A-type La2O3 / DFT (PBEsol) / bulk elastic modulus: 124 GPa [experiment: bulk modulus = 113 GPa (A-type hexagonal)]
Zr3Ti4N7 in C2/m / PET-OMAD-S (machine-learned potential) / bulk elastic modulus: 248 GPa
Sn2CdZnO4 in P4/mmm / DFT (PBEsol) / bulk elastic modulus: 126 GPa
KYSn2O6 in Fm-3m / DFT (PBEsol) / bulk elastic modulus: 168 GPa
ScGaAl2S6 in R3 / MACE-MPA-0 (machine-learned potential) / bulk elastic modulus: 91 GPa
sphalerite (ZnS) / CHGNet 0.3.0 (machine-learned potential) / bulk elastic modulus: 56 GPa [experiment: bulk modulus = 76.6 GPa (β)]
rock-salt HfN / DFT (PBE) / bulk elastic modulus: 272 GPa [experiment: bulk modulus = 306 GPa (rock salt, from single-crystal elastic constants)]
hexagonal diamond Sn / PET-OMAD-S (machine-learned potential) / bulk elastic modulus: 41 GPa [experiment: Sn (I41/amd): bulk modulus = 56.82 GPa (diamond anvil XRD)]
In7AlP8 in P-42m / PET-OMat-S (machine-learned potential) / bulk elastic modulus: 61 GPa
Ge3C in P3m1 / DFT (PBE) / bulk elastic modulus: 86 GPa
Fe3Co2Ni7 in P-4m2 / MEAM (force field) / bulk elastic modulus: 193 GPa
Si3C2Ge in P3m1 / PET-MAD-S 1.6 (machine-learned potential) / bulk elastic modulus: 148 GPa
Ta in Im-3m / r2SCAN meta-GGA / bulk elastic modulus: 205 GPa [experiment: bulk modulus = 205.7 GPa (isothermal, piston-cylinder compression)]
InGaSb2 in Ima2 / PET-MAD-S 1.6 (machine-learned potential) / bulk elastic modulus: 44 GPa
NaCl-type ZrAs / DFT-LDA / bulk elastic modulus: 136 GPa
GaAl2Sb3 in I-4m2 / DFT (PBEsol) / bulk elastic modulus: 53 GPa
Li2HfN2 in P-3m1 / DFT (PBEsol) / bulk elastic modulus: 144 GPa
body-centered cubic Ba / DFT (PBEsol) / bulk elastic modulus: 9 GPa [experiment: bulk modulus = 10.3 GPa (bcc)]
HfNbO4 in Pmn2_1 / MACE-MPA-0 (machine-learned potential) / bulk elastic modulus: 87 GPa
In2YAlN4 in Pm / DFT (PBEsol) / bulk elastic modulus: 139 GPa
PdPt in P4/mmm, on the lattice of PdNi / DFT (PBEsol) / bulk elastic modulus: 536 GPa
InGaAl8P10 in Cm / GFN1-xTB (tight binding) / bulk elastic modulus: 69 GPa
ZrO2 in P4_2/nmc / vdW-DF-cx / bulk elastic modulus: 202 GPa [experiment: ZrO2 (phase not stated): bulk modulus = 212 GPa]
rock-salt ScSe / DFT (PBEsol) / bulk elastic modulus: 92 GPa
HfMoV2S8 in P2/m / MACE-MPA-0 (machine-learned potential) / bulk elastic modulus: 70 GPa
In2Al4NP5 in Cm / PET-OMat-S (machine-learned potential) / bulk elastic modulus: 77 GPa
Zr4CN3 in Pm-3m / DFT-LDA / bulk elastic modulus: 280 GPa
CoCu in P-6m2 / SevenNet-0 (machine-learned potential) / bulk elastic modulus: 143 GPa
face-centered cubic Ru / PW91 / bulk elastic modulus: 307 GPa [experiment: Ru (hcp, P63/mmc): bulk modulus = 348 GPa (powder, 300 K, diamond-anvil cell x-ray diffraction)]
Mg2CdZnO4 in P4/mmm / DFT (PBEsol) / bulk elastic modulus: 160 GPa
RbH in Fm-3m, on the lattice of KH / rev-vdW-DF2 / bulk elastic modulus: 24 GPa [experiment: unstrained RbH (6-coordinated): bulk modulus = 10 GPa]
rock-salt HgTe in Fm-3m / optB88-vdW / bulk elastic modulus: 52 GPa [experiment: HgTe (zincblende, F-43m): bulk modulus = 43 GPa]